DFT results

With PET-OMat-S (machine-learned potential), we obtain for gamma-Au₉In₄ ((001)-plane biaxial strain: -1.5%) an E(ε) − E(0) of 0.791 meV/atom and a ⟨σ_∥⟩ (tension positive) of -0.377 GPa.
With WC, we obtain for Pt5GeP in P4/mmm (remark: doubtful: it includes the strain energy of another functional's geometry) a ΔH_f of -0.32 eV/atom.
Calculations on MoCoPt₂ in Pmm2, No. 25 (two-up, two-down spin sequence) with DFT-HSE06 (remark: doubtful) yield a total energy relative to the calculation initialised with parallel magnetic moments of 5.628 meV per Co atom.
Calculations on Pb2MgSn2Te5 in R-3m with DFT-r2SCAN yield a hole effective mass (harmonic mean over directions) of 0.118 m₀.
With r²SCAN+D3(BJ), we obtain for AuCl₃ in P2₁/c, No. 14 ((001)-plane biaxial strain: +3%) an average volume per atom of 26.6 Å³/atom. In experiments on unstrained AuCl3 (P21/c), the volume is 26.81 Å³/atom (diffraction).
With DFT-r2SCAN, we obtain for alpha-Sr2VO4 in I4/mmm a unit cell dimension a of 3.799 Å, a unit-cell parameter c of 12.73 Å, a mass density of 5.243 g/cm3 and an average nearest-neighbor distance of 2.100 Å. Experiment gives Sr2VO4 (I4/mmm) a = 3.837, c = 12.569 Å (single crystal, single-crystal diffraction).
With DFT-r2SCAN, we obtain for Ga₃AlP₄ in Cm, No. 8 a ΔH_f of -0.57 eV/atom.
Calculations on V5Tl in Cmmm with DFT-PBEsol yield a lowest zone-centre optic mode frequency (negative when imaginary) of 107.8 cm^-1.
With DFT-HSE06, we obtain for HgSnSeTe in Amm2, No. 38 an average DOS within approximately ±0.2 eV of the Fermi level of 0.353 states/eV per atom and a Fermi-surface average of v_F of 10.33 10⁵ m/s.
Calculations on In₂BiSe in R-3m, No. 166 with DFT (LDA) yield a Fermi-surface average of v_F of 9.515 10⁵ m/s.
Calculations on YSi₂ in Cmcm, No. 63 with DFT-PBEsol yield a ΔH_f of -0.59 eV/atom.
Calculations on NaVO2 in P2/c with DFT-HSE06 yield a magnetization M of 0.00 μB per atom.
With BEEF-vdW, we obtain for Co₃Mn in P-6m2, No. 187 (in the unit cell of Co₃Pt) a magnetization M of 2.10 μB per atom. As measured, unstrained Co0.75Mn0.25 (alloy, Fm-3m) has a saturation moment per atom of 0.5 μB (magnetisation).
Calculations on LuSeO₃F in P-1, No. 2 with DFT-HSE06 yield a calculated electronic band gap of 5.51 eV.
With mBEEF, we obtain for GeF₄ in C2/c, No. 15 an electron effective mass of 0.76 m₀.
Calculations on Zr₂V₂B₃ in C2/m, No. 12 with OFR2 yield a calculated electronic band gap of 0.00 eV.
With BLYP, we obtain for MgZn₃Se₄ in P-4m2, No. 115 an average volume per atom of 25.2 Å³/atom.
Calculations on HfPtO₄ in Cmmm, No. 65 (relaxed from Cmmm) with vdW-DF-cx (remark: doubtful) yield an electron effective mass of 0.39 m₀.
With LAK, we obtain for Ge₅S₂SeTe₂ in I4mm, No. 107 a ΔH_f of 0.01 eV/atom.
Calculations on CsRb₃P₂Cl₁₀ in Pmm2, No. 25 with DD-PBE0 yield a calculated E_g^dir of 5.510 eV.
Calculations on TiIr in Pm-3m, No. 221 (P = 4 GPa) with DFT-r2SCAN yield an average DOS within approximately ±0.2 eV of the Fermi level of 1.675 states/eV per atom.
Calculations on PbSnO₃ in C2/m, No. 12 (P = 6 GPa) with DFT-PBEsol yield a H − H(Fd-3m) of -84.29 meV/atom.
Calculations on FeBi₂F₈ in C2/m, No. 12 ((001)-plane biaxial strain: +1.5%) with r²SCAN0 yield a calculated electronic band gap of 4.26 eV.
Calculations on SnPb₄CGe₄ in I-4m2, No. 119 with DFT-r2SCAN yield an average DOS within approximately ±0.2 eV of the Fermi level of 0.199 states/eV per atom.